Hf1 O8 Sn1 Zn4 (P2/m)
functional: GGA-PBE
E_f: -1.9 eV per atom

HfTiC2 (R-3m), -2.25% biaxial strain in the (0001) plane
functional: r²SCAN
electronic DOS in a window of about ±0.2 eV centered on the Fermi energy: 0.127 states/eV per atom
avg. in-plane stress (+ = tension): -13.75 GPa

Bi4 Ge1 Te7 (P-3m1), under biaxial strain of +2% in the (0001) plane
functional: HSE06@PBE
remark: doubtful: the step to a band edge, which was taken from another method's bands, may not hold here
calculated minimum direct energy gap: 0.527 eV
expt.: unstrained Bi4 Ge1 Te7 (P-3m1): band gap 0.22 eV (0 K)

B2 CoGa (Pm-3m), +0.8% uniaxial strain along [111]
functional: GGA-PBE
remark: without LO-TO splitting
highest-frequency Γ mode without LO–TO splitting: 232 cm⁻¹

diamond (C)
functional: r2SCAN+D3(BJ)
remark: without LO-TO splitting
highest-frequency Γ mode without LO–TO splitting: 1331 cm⁻¹
expt.: highest zone-centre phonon 1332 cm⁻¹ (diamond, single crystal, Raman)

ordered W0.5Mo0.5S2 (P-6m2), under biaxial strain of +2% in the (0001) plane
functional: r2SCAN+rVV10
calculated minimum direct energy gap: 1.389 eV
expt.: unstrained W0.5Mo0.5S2 (alloy, P63/mmc): smallest direct gap 1.85 eV (photoluminescence)

Ge1 Hg2 Se4 (C2)
functional: GGA-PBE
calculated E_gap: 0.4 eV
expt.: Ge1 Hg2 Se4 (low-temperature tetragonal, I-4): band gap 1.17 eV

Ga3 S2 Se4 Tl3, freestanding sheet
functional: PBE+D4
ionisation energy: 5.8 eV

Hf1 Mo1 N4 Sr2 (C2/m)
functional: SevenNet-l3i5 (machine-learned potential)
incompressibility: 151 GPa

Cr1 O4 V1 (Cmmm)
functional: GGA-PBE
lattice parameter a: 6.360 angstrom
b-axis length: 6.432 angstrom
lattice constant c: 2.882 angstrom
density: 4.702 g/cm3
nearest-neighbor distance averaged over all atoms: 1.916 angstrom

ordered Ga0.5Al0.5P0.5Sb0.5 (P3m1), under biaxial strain of +2% in the (0001) plane
functional: GGA-PBEsol
strain energy: 7.397 meV/atom
avg. in-plane stress (+ = tension): 2.513 GPa

Mo1 Si4 V1 (F222)
functional: GGA-PBEsol
density: 5.549 g/cm3
nearest-neighbor distance averaged over all atoms: 2.489 angstrom
lattice parameter a: 4.535 angstrom
b-axis length: 8.049 angstrom
lattice constant c: 8.502 angstrom
avg. NN distance at the V site (14 neighbors): 2.749 angstrom

Hf1 Mo1 N1 (P3m1)
functional: PW91
electronic DOS in a window of about ±0.2 eV centered on the Fermi energy: 0.306 states/eV per atom
⟨v_F⟩: 5.774 10⁵ m/s

Ce1 Pb2 S6 W1 (P4/mmm)
functional: SevenNet-0 (machine-learned potential)
V/N: 26 Å3/atom

ordered Ge0.5Si0.5O2 (Cmmm), under biaxial strain of -1% in the (100) plane
functional: RPBE
strain energy: 3.666 meV/atom
avg. in-plane stress (+ = tension): -6.479 GPa

Co3 Fe1 (Pm-3m)
functional: WC
magnetic moment per atom: 1.8 Bohr magnetons per atom

Hg1 Sr1 (Pm-3m)
functional: MACE-MPA-0 (machine-learned potential)
longitudinal sound velocity v_l (polycrystalline): 2.585 km s⁻¹
transverse acoustic velocity v_T in polycrystalline form: 1.504 km s⁻¹
elastic Debye temperature θ_D: 155.2 K

Be2 Cd2 Te5 Zn1 (R3m)
functional: SevenNet-0 (machine-learned potential)
remark: without LO-TO splitting
highest-frequency Γ mode without LO–TO splitting: 429 cm⁻¹

Mn1 N2 Si1 (Cm), [001] axis strained by -4.5%, remaining dimensions unchanged
functional: GGA-PBE
magnetic moment per atom: 0.0 Bohr magnetons per atom

Cl2 Mn1 (P4_2/nmc)
functional: PBE0
remark: not the ground state
calculated E_gap: 5.4 eV

GeScSbTe4 (R3m)
functional: rVV10
density: 5.697 g/cm3
nearest-neighbor distance averaged over all atoms: 2.967 angstrom
lattice parameter a: 4.265 angstrom
lattice constant c: 41.61 angstrom
avg. NN distance at the Sc site (6 neighbors): 2.999 angstrom

RbSr3AsSe2 (P4/mmm), -2% biaxial strain in the (001) plane
functional: vdW-DF-cx
V/N: 35 Å3/atom

I1 K1 Mg1 Ni1 O6 (P312), ε_biax = +3.6% in the (0001) plane, all other strains zero
functional: PBEsol+U
magnetic moment per atom: 0.2 Bohr magnetons per atom

weberite-type Y3TaO7 (C222_1), under biaxial strain of +1.5% in the (001) plane
functional: GGA-PBEsol
lattice parameter a: 7.578 angstrom
b-axis length: 10.60 angstrom
lattice constant c: 7.323 angstrom
density: 6.323 g/cm3
nearest-neighbor distance averaged over all atoms: 2.099 angstrom
shortest Ta nearest-neighbour distance: 1.928 angstrom
expt.: Y3TaO7 (C2221): a = 7.424, b = 10.476, c = 7.452 Å (diffraction, on the paper's own axes)

MnCo3 (P4/mmm)
functional: GGA-PBEsol
minimum optical phonon frequency ω_min at the Γ point (imaginary modes negative): 210.4 cm⁻¹

H6 Li1 Sr1 Ti1 (F-43m), -3% axial strain in the [111] direction
functional: r²SCAN
calculated E_gap: 0.0 eV

Ti4C3N (R-3m)
functional: WC
electronic DOS in a window of about ±0.2 eV centered on the Fermi energy: 0.207 states/eV per atom

Hf1 O6 Pb1 Sr1 Ti1 (Pmmm), under biaxial strain of +1.5% in the (001) plane
functional: LDA
calculated E_gap: 2.1 eV

Al1 As6 Ga5 (P-4m2), under an applied pressure of 6 GPa
functional: r²SCAN
calculated minimum direct energy gap: 1.618 eV

As2 Be1 La2 Te1 (P-6m2)
functional: GGA-PBEsol
lattice parameter a: 4.595 angstrom
lattice constant c: 10.75 angstrom
density: 4.765 g/cm3
nearest-neighbor distance averaged over all atoms: 2.566 angstrom

S1 Se1 Sn1, freestanding sheet, in-plane uniaxial ε = +1.5%, ⊥ shortest lattice translation, other dimensions kept constant
functional: HSE06@PBE
calculated minimum direct energy gap: 2.087 eV

ordered In0.5Ga0.5AlO3 (Cm), under biaxial strain of +1.5% in the (010) plane
functional: MACE-MPA-0 (machine-learned potential)
strain energy: 4.865 meV/atom
avg. in-plane stress (+ = tension): 4.547 GPa